Compound & Symmetry & System & Theory & Remark & Result & lab value \\
\hline
double perovskite ScBa2SbO6 & - & - & RS-DDH & - & calculated largest E_g near the Fermi energy 6.004 eV; calculated energy separation between the highest filled and lowest empty states 6.004 eV & band gap 4.2 eV (powder, diffuse reflectance) \\
Ca2SeTe & P4/mmm & - & DD-RSH-CAM & - & calculated largest E_g near the Fermi energy 3.039 eV; calculated energy separation between the highest filled and lowest empty states 3.039 eV & - \\
AgPt2Se4 & P2/m & Se-site P (next to 1 Ag and 3 Pt), site fraction 1/16 & DFT-HSE06 & - & calculated largest E_g near the Fermi energy 0.379 eV; calculated energy separation between the highest filled and lowest empty states 0.000 eV & - \\
Tl2ZrS3 & P21/m & - & r2SCAN-L & - & calculated largest E_g near the Fermi energy 0.991 eV; calculated energy separation between the highest filled and lowest empty states 0.991 eV & - \\
TiYNO2 & I212121 & N-site As, site fraction 1/8 & GW (G0W0@HSE06) & - & calculated largest E_g near the Fermi energy 2.227 eV; calculated energy separation between the highest filled and lowest empty states 2.227 eV & - \\
BiNiF5 & C2/c & Bi-site Si, site fraction 1/4 & r2SCAN+rVV10 & not the ground state & calculated largest E_g near the Fermi energy 1.795 eV; calculated energy separation between the highest filled and lowest empty states 0.000 eV & - \\
Ge11Si & Pm & Si-site As, site fraction 1/4 & AK13 & - & calculated largest E_g near the Fermi energy 0.590 eV; calculated energy separation between the highest filled and lowest empty states 0.000 eV & - \\
Al2Ga3As5 & I-4m2 & Ga-site Ge (site 2 of 2), site fraction 1/9 & AM05 & - & calculated largest E_g near the Fermi energy 0.746 eV; calculated energy separation between the highest filled and lowest empty states 0.000 eV & Al0.40Ga0.60As (alloy, F-43m): band gap 1.92 eV (film, 296 K, band-edge photoluminescence peak energy, composition by AES) \\
BiNiLaBaO6 & Cm & - & HISS+SOC & - & calculated largest E_g near the Fermi energy 0.457 eV; calculated energy separation between the highest filled and lowest empty states 0.457 eV & - \\
GeSi4C5 & C2 & - & DFT-HSE06 & - & calculated largest E_g near the Fermi energy 1.535 eV; calculated energy separation between the highest filled and lowest empty states 1.535 eV & - \\
Cd4CsP3 & P4/mmm & - & DFT-HSE06 & - & calculated largest E_g near the Fermi energy 1.184 eV; calculated energy separation between the highest filled and lowest empty states 1.184 eV & - \\
PbSr3Te4 & Pmmm & neutral Te interstitial, 32-atom supercell & DFT-PBEsol & - & calculated largest E_g near the Fermi energy 1.217 eV; calculated energy separation between the highest filled and lowest empty states 1.217 eV & - \\
MoWV2Te8 & P3m1 & - & r2SCAN0 & - & calculated largest E_g near the Fermi energy 0.868 eV; calculated energy separation between the highest filled and lowest empty states 0.868 eV; maximum local spin moment 1.681 Bohr magnetons & - \\
ZnMgO2 & P2/m & O-site Se (next to 4 Mg and 2 Zn), site fraction 1/16 & DD-r2SCANH & - & calculated largest E_g near the Fermi energy 3.880 eV; calculated energy separation between the highest filled and lowest empty states 3.880 eV & ZnMgO2 (alloy, P63mc): band gap 4.5 eV (film) \\
rhombohedral Sb2Te3 & R-3m & Sb-site Nb, site fraction 1/14 & optB86b-vdW & - & calculated largest E_g near the Fermi energy 0.226 eV; calculated energy separation between the highest filled and lowest empty states 0.000 eV & undoped Sb2Te3 (rhombohedral, R-3m): band gap 0.3 eV \\
Zn3NaKO4 & Cm & - & r2SCAN+D4 & - & calculated largest E_g near the Fermi energy 1.724 eV; calculated energy separation between the highest filled and lowest empty states 1.724 eV & - \\
tetragonal perovskite HfSrO3 & - & Hf-site Ag, site fraction 1/6 & DFT-HSE06 & - & calculated largest E_g near the Fermi energy 3.377 eV; calculated energy separation between the highest filled and lowest empty states 0.000 eV & undoped HfSrO3 (cubic perovskite, Pm-3m): band gap 6.1 eV \\
Zn7S2Te5 & R3m & neutral S monovacancy (site 2 of 2), 42-atom supercell & DFT-PBEsol & doubtful: it relaxed to a cell whose proportions differ from the given one's by over 8% & calculated largest E_g near the Fermi energy 0.372 eV; calculated energy separation between the highest filled and lowest empty states 0.372 eV & - \\
Cs2PdS2 & Immm & - & DFT-HSE06 & - & calculated largest E_g near the Fermi energy 2.230 eV; calculated energy separation between the highest filled and lowest empty states 2.230 eV & - \\
VBiZn2O6 & P-1 & Bi-site Cd, site fraction 1/4 & DFT-PBEsol & - & calculated largest E_g near the Fermi energy 2.451 eV; calculated energy separation between the highest filled and lowest empty states 0.000 eV & undoped VBiZn2O6 (P-1): band gap 2.4 eV (powder, diffuse reflectance) \\
Zn2SiO4 & I-42d & Zn-site Zr, site fraction 1/8 & DFT-HSE06 & - & calculated largest E_g near the Fermi energy 2.761 eV; calculated energy separation between the highest filled and lowest empty states 2.761 eV & undoped Zn2SiO4 (willemite, R-3): band gap 5.4 eV \\
Zn4HgS5 & I-4 & neutral S monovacancy (next to 1 Hg and 3 Zn), 30-atom supercell & DFT-PBEsol & - & calculated largest E_g near the Fermi energy 2.000 eV; calculated energy separation between the highest filled and lowest empty states 2.000 eV & - \\
Al4InSc3N8 & Cm & neutral Al monovacancy (site 2 of 4), 32-atom supercell & DFT-HSE06 & - & calculated largest E_g near the Fermi energy 1.050 eV; calculated energy separation between the highest filled and lowest empty states 0.000 eV; net μ_spin per cell 3 Bohr magnetons; maximum local spin moment 0.430 Bohr magnetons & - \\
CuP2 & P21/c & neutral P interstitial, 24-atom supercell & DFT-PBEsol & - & calculated largest E_g near the Fermi energy 0.206 eV; calculated energy separation between the highest filled and lowest empty states 0.000 eV & undoped CuP2 (P21/c): band gap 1.55 eV (optical absorption edge at room temperature) \\
ZrS2I2 & - & S-site Te (site 2 of 2) in a sheet, site fraction 1/12 & r2SCAN+rVV10 & - & calculated largest E_g near the Fermi energy 1.520 eV; calculated energy separation between the highest filled and lowest empty states 1.520 eV & - \\
PtNiSr3O6 & R-3c & neutral Sr monovacancy, 44-atom supercell & DFT-r2SCAN & - & calculated largest E_g near the Fermi energy 1.183 eV; calculated energy separation between the highest filled and lowest empty states 0.000 eV & - \\
AuLaS2 & R-3m & - & N12-SX & - & calculated largest E_g near the Fermi energy 3.377 eV; calculated energy separation between the highest filled and lowest empty states 3.377 eV & - \\
Cd2SeTe & Pmm2 & Se-site Bi (site 2 of 3), site fraction 1/6 & r2SCAN+D3(BJ)-ATM & - & calculated largest E_g near the Fermi energy 0.579 eV; calculated energy separation between the highest filled and lowest empty states 0.000 eV & - \\
SnTiBa2O6 & Pmm2 & O-site P (site 1 of 5), site fraction 1/24 & DFT-HSE06 & - & calculated largest E_g near the Fermi energy 1.385 eV; calculated energy separation between the highest filled and lowest empty states 1.385 eV; net μ_spin per cell 1 Bohr magnetons; maximum local spin moment 0.459 Bohr magnetons & - \\
La3SiN3O2 & Fmm2 & - & M06 & - & calculated largest E_g near the Fermi energy 3.309 eV; calculated energy separation between the highest filled and lowest empty states 3.309 eV & - \\
Ga2InAs3 & Pmm2 & - & DFT-HSE06 & - & calculated largest E_g near the Fermi energy 0.870 eV; calculated energy separation between the highest filled and lowest empty states 0.870 eV & - \\
In2Zn2O5 & R3m & O-site Se (site 5 of 5), site fraction 1/20 & AM05 & - & calculated largest E_g near the Fermi energy 0.398 eV; calculated energy separation between the highest filled and lowest empty states 0.398 eV & In2Zn2O5 (phase not stated): band gap 2.9 eV (3.6e+20 carriers per cm³) \\